Calculated properties

| crystal | space group | case | method | volume per atom [A^3/atom] | experiment |
|---|---|---|---|---|---|
| tetragonal S5SeZn6 | P-4m2 | - | Stillinger-Weber (force field) | 20.3 | - |
| monoclinic Ge2N4Si | P2_1/m | - | DFT-PBEsol | 11.7 | - |
| monoclinic Al2As5In3 | Cm | - | DFT-PBEsol | 25.9 | - |
| rhombohedral BiIn2Sb | R3m | +1.6% biaxial strain in the (0001) plane | PET-OMAD-S (machine-learned potential) | 37.0 | - |
| In2SbAs | I-42m | - | PET-OMat-S (machine-learned potential) | 33.0 | - |
| orthorhombic Al3GaN4 | Pmm2 | - | MACE-MPA-0 (machine-learned potential) | 10.3 | - |
| monoclinic GaMg10Tl | C2 | - | LAK | 22.0 | - |
| monoclinic GeO16TiZr6 | C2 | - | rigid-ion Morse (force field) | 11.4 | - |
| monoclinic Si8TaTi3 | Cm | +1.2% uniaxial strain along [010] | DFT-PBEsol | 14.2 | - |
| monoclinic AlSbZr6 | C2/m | -1% biaxial strain in the (001) plane | DFT-PBEsol | 21.0 | - |
| CPV2 MAX phase | P6_3/mmc | - | DFT-PBEsol | 10.8 | - |
| rhombohedral Ir3O6V | R3 | - | CHGNet 0.3.0 (machine-learned potential) | 10.9 | - |
| orthorhombic B7GaN4P4 | Pmm2 | - | GFN1-xTB (tight binding) | 12.8 | - |
| hexagonal VZr7 | P-6m2 | - | PET-OMat-S (machine-learned potential) | 22.4 | - |
| HfPtSi | Pnma | +1.5% biaxial strain in the (001) plane | PET-OMat-S+D3(BJ) (machine-learned potential) | 16.0 | unstrained HfPtSi (Pnma): volume = 15.91 Å³/atom (diffraction) |
| trigonal CdCoMg4O6 | P-3m1 | - | DFT-PBEsol | 9.9 | - |